Computed values

According to PET-OMat-S (machine-learned potential), LiPAsN (space group I2$_1$2$_1$2$_1$) has a cell volume per atom of 14.4 Å^3/atom. At the PET-OMat-S (machine-learned potential) level, ZrMoSi (space group Pnma) (+1% biaxial strain in the (100) plane) shows a cell volume per atom of 17.2 Å^3/atom. At the rigid-ion Morse (force field) level, AlLiSiGeO$_6$ (space group P2) ((010)-plane biaxial strain: +1%) shows a cell volume per atom of 14.0 Å^3/atom. According to DFT-PBEsol, Pd5AuAgIn5 (space group Cm) (-1% biaxial strain in the (100) plane) has a cell volume per atom of 19.8 Å^3/atom. At the DFT-HSE06 level, AlAs (space group Cmcm) shows a cell volume per atom of 18.1 Å^3/atom. When AlAs (F-43m) is measured, the volume is 22.67 Å³/atom (diffraction). At the DFT-PBEsol level, MgAu5Sn (space group P4/mmm) shows a cell volume per atom of 18.9 Å^3/atom. According to DFT-PBEsol, La$_6$SbBi$_5$ (space group C2/m) (under uniaxial strain of -0.75% in the [100] direction) has a cell volume per atom of 34.8 Å^3/atom. According to DFT-r2SCAN, Mo$_2$Zr$_3$HfSi$_4$ (space group Cm) has a cell volume per atom of 17.0 Å^3/atom.